| Crystal | Symmetry | Case | Theory | Volume per atom [Å3/atom] | experiment |
|---|---|---|---|---|---|
| Cd2ZnTe3 | Cc | - | r2SCAN | 33 | - |
| anti-ThCr2Si2-type La2BiO2 | - | - | r²SCAN+rVV10 | 23 | - |
| antiperovskite Mg3AsN | - | - | r²SCAN+rVV10 | 15 | - |
| Y2SbSe | Pmmn | - | r2SCAN | 27 | - |
| Sc4PtGa3 | Pmm2 | - | r2SCAN | 19 | - |
| Ga2GeTe | I-42d | - | r²SCAN+rVV10 | 26 | - |
| ZnFeSn2O6 | P1 | - | r²SCAN+U | 12 | - |
| InHf4N3 | R3m | - | r2SCAN | 14 | - |
| Tc2Ge | Pnma | - | r2SCAN | 14 | - |
| AgBi3 | Imm2 | - | r²SCAN+rVV10 | 29 | - |
| calcium monotelluride | Pm-3m | - | PBE0 | 30 | CaTe (Fm-3m): volume = 31.93 Å³/atom (diffraction) |
| La2Cu2Sn | Cmmm | - | r2SCAN | 24 | - |
| CaCu2O2 | I41/amd | - | r²SCAN+U+rVV10 | 13 | - |
| SrAlO(BO3) | Cccm | - | r2SCAN | 14 | - |
| Sc2GaV2O8 | C2/m | - | r2SCAN | 11 | - |
| ZrCo4Al | F-43m | no spin | r2SCAN | 12 | - |